Computed values

Compound & Symmetry & Functional & Remark & Result & experiment \\
\hline
N1 Ni1 P1 Th1 & P4/nmm, #129 & r²SCAN & - & cell volume per atom 16 A^3/atom & - \\
F1 H1 O3 Si2 & C2, #5 & HSE & - & calculated direct gap E_g^dir 8.23 eV & - \\
irarsite (IrAsS) & P213, #198 & G0W0 with spin-orbit coupling & - & calculated bandgap 2.1 eV & - \\
Cs2 O3 Sn2 & I213, #199 & GGA-PBE & - & mass per unit volume 4.76 g/cc; formation energy with respect to competing phases 14 meV/atom; energy of cohesion 3.86 eV/atom & Cs2 O3 Sn2 (orthorhombic, Pnma): density 4.84 g/cm³ \\
palladous chloride & Imma, #74 & r²SCAN+rVV10, harmonic & - & frequency of the lowest-lying optic mode at the Brillouin-zone centre (r²SCAN, imaginary taken as negative) 17 cm⁻¹; highest Γ-point phonon frequency without LO-TO splitting (r2SCAN) 343 cm⁻¹; r2SCAN frequency of the softest cell-doubling mode (imaginary shown as negative) 9 cm⁻¹; largest imaginary phonon frequency (r2SCAN, given as negative, 0 if none) 0 cm⁻¹; highest r2SCAN phonon frequency 348 cm⁻¹; r²SCAN mean phonon frequency 193 cm⁻¹ & - \\
divanadium pentoxide & I213, #199 & r²SCAN & - & cell volume per atom 29 A^3/atom & V2O5 (Pmmn): volume 12.80 Å³/atom (292 K, diffraction) \\
B1 Ni6 Sc2 & P4/mmm, #123 & r²SCAN & - & cell volume per atom 12 A^3/atom & - \\
Cl1 I1 Zn1 & Pmm2, #25 & r²SCAN+rVV10 & - & calculated direct gap E_g^dir 2.45 eV & - \\
Bi1 Cl1 O2 Sr1 & Cmcm, #63 & r²SCAN+rVV10 & - & formation energy per atom -2.3 eV/atom & - \\
Co2 Cs1 Mg1 O6 & P-1, #2 & r²SCAN & the magnetic order is undecided & maximum magnetic moment on an individual atom 1.20 μ_B; μ_0M 0.24 T; magnetic energy difference ΔE = E_other − E_FM (lowest-energy other order) 0.0 meV per magnetic atom & - \\
B1 Na5 O4 & Pmmn, #59 & GGA-PBE & - & formation energy per atom -1.6 eV/atom & - \\
FrLuSiS4 & P212121 & HSEsol & - & calculated direct gap E_g^dir 3.99 eV; mass per unit volume 5.01 g/cc; formation energy with respect to competing phases -63 meV/atom & - \\